According to PET-MAD-S 1.6 (machine-learned potential), CuAl2 (space group I4/mmm, tetragonal) has a cell volume per atom of 14.1 Å3/atom. Measurements on CuAl2 (I4/mcm) find a volume of 14.96 Å³/atom (diffraction).
At the rSCAN level, Nb2VTaO10 (space group Cm, monoclinic) (at p = 10 GPa) shows an orientationally averaged effective hole mass (harmonic average) of 1.797 mₑ.